First-principles data

According to r2SCAN meta-GGA, As₄HgMgSi₂ (space group I4̄, no. 82) has a linear pressure coefficient of E_g of 90.3 meV/GPa, a theoretical slope of E_g versus the natural logarithm of volume of -6.05 eV, a theoretical dE_g^dir/d ln V of -6.05 eV and a bulk modulus −V(∂P/∂V) of 67.0 GPa. According to r2SCAN+rVV10, CdInSbSe (space group R3m, no. 160) has a linear pressure coefficient of E_g of 36.8 meV/GPa, a theoretical slope of E_g versus the natural logarithm of volume of -1.77 eV, a theoretical dE_g^dir/d ln V of -1.77 eV and a bulk modulus −V(∂P/∂V) of 48.1 GPa. At the r2SCAN+U level, paramontroseite O₂V shows a linear pressure coefficient of E_g of -2.2 meV/GPa, a theoretical slope of E_g versus the natural logarithm of volume of 0.27 eV, a theoretical dE_g^dir/d ln V of 0.60 eV, a volume scaling exponent of the magnetic moment of 0.33 and a bulk modulus −V(∂P/∂V) of 122 GPa. When O2V (monoclinic M1, P21/c) is measured, the bulk modulus is 213 GPa (300 K, high-pressure powder XRD). According to r2SCAN+rVV10, Ag₃CsNd₂Te₅ (space group Cmcm, no. 63) (remark: 4f levels left out) has a linear pressure coefficient of E_g of -74.7 meV/GPa, a theoretical slope of E_g versus the natural logarithm of volume of 2.72 eV, a theoretical dE_g^dir/d ln V of 1.88 eV and a bulk modulus −V(∂P/∂V) of 36.5 GPa. At the r2SCAN+rVV10 level, AgAlSe₄Sn (space group I4̄, no. 82) shows a linear pressure coefficient of E_g of 12.7 meV/GPa, a theoretical slope of E_g versus the natural logarithm of volume of -0.44 eV, a theoretical dE_g^dir/d ln V of -0.44 eV and a bulk modulus −V(∂P/∂V) of 34.6 GPa. At the r2SCAN meta-GGA level, GeO₄Th (space group I4₁/amd, no. 141) shows a linear pressure coefficient of E_g of 18.6 meV/GPa, a theoretical slope of E_g versus the natural logarithm of volume of -3.09 eV, a theoretical dE_g^dir/d ln V of -4.06 eV and a bulk modulus −V(∂P/∂V) of 166 GPa. When it is measured, the bulk modulus is 184 GPa (zircon, 300 K, high-pressure powder x-ray diffraction). According to r2SCAN+U, Ba₂MoO₆Y (space group P2₁/c, no. 14) has a linear pressure coefficient of E_g of -11.2 meV/GPa, a theoretical slope of E_g versus the natural logarithm of volume of 1.62 eV, a volume scaling exponent of the magnetic moment of 0.28 and a bulk modulus −V(∂P/∂V) of 145 GPa. According to r2SCAN+rVV10, Te (space group R3̄m, no. 166) has a linear pressure coefficient of E_g of -119 meV/GPa, a theoretical slope of E_g versus the natural logarithm of volume of 2.79 eV, a theoretical dE_g^dir/d ln V of 3.58 eV and a bulk modulus −V(∂P/∂V) of 23.6 GPa. Experimentally, Te (P3121) has a bulk modulus of 23 GPa (measurement temperature between 1 and 300 K). Experimentally, Te (phase not stated) has a pressure slope of the gap of -180 meV/GPa (light polarized parallel to c, to 2 kbar, optical absorption edge). At the r2SCAN meta-GGA level, Sr3ZnTa2O9 (space group P-3m1) shows a linear pressure coefficient of E_g of -20.7 meV/GPa, a theoretical slope of E_g versus the natural logarithm of volume of 3.35 eV and a bulk modulus −V(∂P/∂V) of 162 GPa. According to r2SCAN meta-GGA, CaPdF5 (space group C2/c) has a linear pressure coefficient of E_g of -22.4 meV/GPa, a theoretical slope of E_g versus the natural logarithm of volume of 1.69 eV, a theoretical dE_g^dir/d ln V of 1.13 eV, a volume scaling exponent of the magnetic moment of 0.45 and a bulk modulus −V(∂P/∂V) of 75.5 GPa. At the r2SCAN meta-GGA level, Cu₂Mg₁₁O₁₃ (space group C2/m, no. 12) shows a linear pressure coefficient of E_g of -14.1 meV/GPa, a theoretical slope of E_g versus the natural logarithm of volume of 2.22 eV, a theoretical dE_g^dir/d ln V of 1.85 eV, a volume scaling exponent of the magnetic moment of -0.12 and a bulk modulus −V(∂P/∂V) of 158 GPa. At the r2SCAN meta-GGA level, hexagonal GeO₂ shows a linear pressure coefficient of E_g of 40.8 meV/GPa, a theoretical slope of E_g versus the natural logarithm of volume of -1.65 eV, a theoretical dE_g^dir/d ln V of -1.02 eV and a bulk modulus −V(∂P/∂V) of 40.3 GPa. Experimentally, it has a bulk modulus of 39.1 GPa (quartz structure, isothermal, neutron diffraction compression). According to r2SCAN+rVV10, ordered Cd₀.₅Zn₀.₅Te (space group I4̄2d, no. 122) has a linear pressure coefficient of E_g of 84.3 meV/GPa, a theoretical slope of E_g versus the natural logarithm of volume of -3.98 eV, a theoretical dE_g^dir/d ln V of -3.98 eV and a bulk modulus −V(∂P/∂V) of 47.2 GPa. At the r2SCAN meta-GGA level, F₇PtSm (space group P2₁/c, no. 14) (remark: 4f levels left out) shows a linear pressure coefficient of E_g of 24.9 meV/GPa, a theoretical slope of E_g versus the natural logarithm of volume of -1.24 eV, a theoretical dE_g^dir/d ln V of -1.57 eV and a bulk modulus −V(∂P/∂V) of 49.7 GPa. According to r2SCAN meta-GGA, Sr2YBiO6 (space group Pn-3) has a linear pressure coefficient of E_g of 55.2 meV/GPa, a theoretical slope of E_g versus the natural logarithm of volume of -7.31 eV, a theoretical dE_g^dir/d ln V of -7.31 eV and a bulk modulus −V(∂P/∂V) of 132 GPa. At the r2SCAN meta-GGA level, Ag₄F₅Na (space group I4/m, no. 87) shows a linear pressure coefficient of E_g of -15.5 meV/GPa, a theoretical slope of E_g versus the natural logarithm of volume of 0.99 eV, a theoretical dE_g^dir/d ln V of 1.77 eV and a bulk modulus −V(∂P/∂V) of 63.5 GPa. According to r2SCAN meta-GGA, MgSiP2 (space group Pna21) has a linear pressure coefficient of E_g of -11.1 meV/GPa, a theoretical slope of E_g versus the natural logarithm of volume of 0.87 eV, a theoretical dE_g^dir/d ln V of 1.68 eV and a bulk modulus −V(∂P/∂V) of 78.3 GPa. According to r2SCAN+rVV10, C₆H₁₁N₇O₄ (space group P1̄, no. 2) has a linear pressure coefficient of E_g of -151 meV/GPa, a theoretical slope of E_g versus the natural logarithm of volume of 3.21 eV, a theoretical dE_g^dir/d ln V of 2.69 eV and a bulk modulus −V(∂P/∂V) of 21.3 GPa. At the r2SCAN+rVV10 level, Ag2HgGeTe2S2 (space group C2) shows a linear pressure coefficient of E_g of 135 meV/GPa, a theoretical slope of E_g versus the natural logarithm of volume of -5.58 eV, a theoretical dE_g^dir/d ln V of -5.24 eV and a bulk modulus −V(∂P/∂V) of 41.2 GPa. According to r2SCAN meta-GGA, CuF₆Rh (space group P3̄1c, no. 163) has a linear pressure coefficient of E_g of 14.7 meV/GPa, a theoretical slope of E_g versus the natural logarithm of volume of -1.06 eV, a theoretical dE_g^dir/d ln V of -1.19 eV, a volume scaling exponent of the magnetic moment of 0.02 and a bulk modulus −V(∂P/∂V) of 72.1 GPa. According to r2SCAN meta-GGA, NaPb (space group I4₁/acd, no. 142) has a linear pressure coefficient of E_g of -41.4 meV/GPa, a theoretical slope of E_g versus the natural logarithm of volume of 0.73 eV, a theoretical dE_g^dir/d ln V of 1.02 eV and a bulk modulus −V(∂P/∂V) of 17.7 GPa. At the r2SCAN meta-GGA level, GeMgN₂ (space group Cm, no. 8) shows a linear pressure coefficient of E_g of 38.2 meV/GPa, a theoretical slope of E_g versus the natural logarithm of volume of -6.10 eV, a theoretical dE_g^dir/d ln V of -6.12 eV and a bulk modulus −V(∂P/∂V) of 160 GPa. According to r2SCAN meta-GGA, pyrochlore Ge₂O₇Sc₂ has a linear pressure coefficient of E_g of 16.9 meV/GPa, a theoretical slope of E_g versus the natural logarithm of volume of -3.97 eV, a theoretical dE_g^dir/d ln V of -4.15 eV and a bulk modulus −V(∂P/∂V) of 235 GPa. At the r2SCAN+U level, Al₄B₂CoO₁₀ (space group P2₁/c, no. 14) shows a linear pressure coefficient of E_g of -7.1 meV/GPa, a theoretical slope of E_g versus the natural logarithm of volume of 1.64 eV, a theoretical dE_g^dir/d ln V of 0.99 eV, a volume scaling exponent of the magnetic moment of 0.00 and a bulk modulus −V(∂P/∂V) of 232 GPa. At the r2SCAN meta-GGA level, Sr2MgWN4 (space group Pmmn) shows a linear pressure coefficient of E_g of 20.5 meV/GPa, a theoretical slope of E_g versus the natural logarithm of volume of -2.00 eV, a theoretical dE_g^dir/d ln V of -2.27 eV and a bulk modulus −V(∂P/∂V) of 97.2 GPa. At the r2SCAN meta-GGA level, CuRhS₄Si (space group Imma, no. 74) shows a linear pressure coefficient of E_g of 8.8 meV/GPa, a theoretical slope of E_g versus the natural logarithm of volume of -1.01 eV, a theoretical dE_g^dir/d ln V of -0.17 eV and a bulk modulus −V(∂P/∂V) of 115 GPa. According to r2SCAN meta-GGA, Mg₃O₇Sn₂ (space group Cmc2₁, no. 36) has a linear pressure coefficient of E_g of 45.2 meV/GPa, a theoretical slope of E_g versus the natural logarithm of volume of -7.26 eV and a bulk modulus −V(∂P/∂V) of 161 GPa. At the r2SCAN meta-GGA level, AlLa₂O₆Rh (space group Fm3̄m, no. 225) shows a linear pressure coefficient of E_g of 19.8 meV/GPa, a theoretical slope of E_g versus the natural logarithm of volume of -4.14 eV, a theoretical dE_g^dir/d ln V of -4.14 eV and a bulk modulus −V(∂P/∂V) of 209 GPa. According to r2SCAN+rVV10, AgCF₃O₃S (space group R3̄, no. 148) has a linear pressure coefficient of E_g of 50.8 meV/GPa, a theoretical slope of E_g versus the natural logarithm of volume of -0.83 eV, a theoretical dE_g^dir/d ln V of -0.89 eV and a bulk modulus −V(∂P/∂V) of 16.4 GPa. According to r2SCAN meta-GGA, InLiO₂ (space group I4₁/amd, no. 141) has a linear pressure coefficient of E_g of 46.8 meV/GPa, a theoretical slope of E_g versus the natural logarithm of volume of -4.32 eV, a theoretical dE_g^dir/d ln V of -4.94 eV and a bulk modulus −V(∂P/∂V) of 92.4 GPa. At the r2SCAN+U level, MnO₃Sr (space group C222₁, no. 20) shows a linear pressure coefficient of E_g of 17.0 meV/GPa, a theoretical slope of E_g versus the natural logarithm of volume of -2.35 eV, a theoretical dE_g^dir/d ln V of -2.35 eV, a volume scaling exponent of the magnetic moment of 0.42 and a bulk modulus −V(∂P/∂V) of 138 GPa. Experiment gives MnO3Sr (4-layer polytype, P63/mmc) a bulk modulus of 115.6 GPa (powder, synchrotron XRD in diamond anvil cell). At the r2SCAN meta-GGA level, F₆Mg₂Zn (space group Pnnm, no. 58) shows a linear pressure coefficient of E_g of 38.0 meV/GPa, a theoretical slope of E_g versus the natural logarithm of volume of -2.45 eV, a theoretical dE_g^dir/d ln V of -3.05 eV and a bulk modulus −V(∂P/∂V) of 64.4 GPa.